Ti2N2O in Cmc21 by PBE => a 10.09 angstrom, lattice constant b 6.052 angstrom, lattice constant c 5.466 angstrom, crystal density 2.780 g/cm³, mean nearest-neighbour distance 1.859 angstrom
Pt3Cd3SnSb in Pm, (100)-plane biaxial strain: +1% by PBE (remark: doubtful) => DOS within ~0.2 eV of EF 0.294 states/eV per atom
BaCaTi2O6 in Pm by MACE-MPA-0 (machine-learned potential) => average volume per atom 12.7 Å^3/atom
AlB3P4 in Pmm2 by HSE06@PBE => computed Eg (direct) 1.720 eV
PtCoSe2 in R-3m by PET-OMAD-S (machine-learned potential) => softest optical mode frequency at q = 0 (negative if unstable) 60.08 cm-1
BaCa2Fe6O12 in P-6 by PBE+U => magnetic moment per atom 0.00 μB/atom
GaAlN2 in R-3m by GW (G0W0 from PBE) => computed Eg (direct) 4.184 eV
wurtzite GaAs, uniaxial strain ε = -2.25% along [11-20] by PET-MAD-S 1.6 (machine-learned potential) => average volume per atom 22.5 Å^3/atom; vs experiment: unstrained GaAs (F-43m): volume 22.59 Å³/atom (diffraction)
NbAsP in Cm, at 8 GPa by PBEsol (remark: doubtful: the average over energy may be far from the value at the Fermi level itself, and can even change the other way) => DOS within ~0.4 eV of EF 0.147 states/eV per atom
Sc2InAlO6 in R3 by PBE => CBM effective mass 0.46 m_e
MgGeO2 in Pnma by rev-vdW-DF2 => crystal density 3.916 g/cm³, mean nearest-neighbour distance 1.919 angstrom, a 6.380 angstrom, lattice constant b 3.397 angstrom, lattice constant c 10.09 angstrom, average distance from the Mg site to its 5 nearest neighbors 2.054 angstrom
NaLa2FeO6 in R-3 by PBEsol => magnetic moment per atom 0.30 μB/atom
YSc3InN5 in Cm by PET-OMAD-S (machine-learned potential) => formation enthalpy -1.56 eV atom⁻¹
TiSiC2 in P63mc, (0001)-plane biaxial strain: -2% by PET-OMAD-S (machine-learned potential) => average volume per atom 11.3 Å^3/atom
TiWTaC3 in P3m1, (0001)-plane biaxial strain: -1% by LDA => DOS within ~0.2 eV of EF 0.344 states/eV per atom
HgZnS2 in P63mc, uniaxial strain ε = +0.8% along [11-20] by PBEsol => average volume per atom 22.2 Å^3/atom
In3AlN4 in Pm, (001)-plane biaxial strain: -3% by GFN1-xTB (tight binding) => strain energy Es 12.84 meV per atom, avg. in-plane stress (+ = tension) -4.284 GPa
2H-SiGe, uniaxial strain ε = -1.2% along [11-20] by PET-OMAD-S (machine-learned potential) => average volume per atom 21.0 Å^3/atom
HfTiO4 in C2/m, (001)-plane biaxial strain: -1.2% by MACE-MPA-0 (machine-learned potential) => strain energy Es 2.825 meV per atom, avg. in-plane stress (+ = tension) -2.911 GPa
CsLiSO4 in P63 by HSE06@PBE => computed Eg 7.15 eV
PbZrO3 in Cmcm by HSE06@PBE => computed Eg 3.13 eV
In8N5As3 in Pm by PET-OMat-S (machine-learned potential) => polycrystalline shear modulus in the Voigt-Reuss-Hill approximation 31.38 GPa, E_VRH 83.27 GPa
Ag4AsF in R-3m by PBEsol => computed Eg 0.00 eV
Ge7Si in Cmm2, (001)-plane biaxial strain: +1% by r²SCAN => strain energy Es 2.300 meV per atom, avg. in-plane stress (+ = tension) 1.769 GPa
PbFe2TiO6 in R3, (0001)-plane biaxial strain: +0.5% by PBE+U => largest on-site spin moment 4.114 μB
ZrTiC2 in P2/m by optB86b-vdW => DOS within ~0.2 eV of EF 0.274 states/eV per atom, mean carrier speed at the Fermi energy 4.642 10⁵ m/s
hcp Hf in P63/mmc by PBEsol => average volume per atom 21.7 Å^3/atom; vs experiment: volume 22.35 Å³/atom (diffraction)
La2FeAlO6 in P4/mmm by CHGNet 0.3.0 (machine-learned potential) => average volume per atom 11.7 Å^3/atom
Mo2NbN3 in P-6, uniaxial strain ε = -0.75% along [0001] by PBEsol => average volume per atom 10.8 Å^3/atom
RuBi2FeO6 in C2/m by PBE => magnetic moment per atom 0.49 μB/atom
Na3Ta2NbO9 in P-3m1 by PBE => crystal density 5.871 g/cm³, mean nearest-neighbour distance 2.152 angstrom, a 5.626 angstrom, lattice constant c 6.890 angstrom, average distance from the Na site to its 12 nearest neighbors 2.813 angstrom
TlI in Fm-3m by r²SCAN => CBM effective mass 0.31 m_e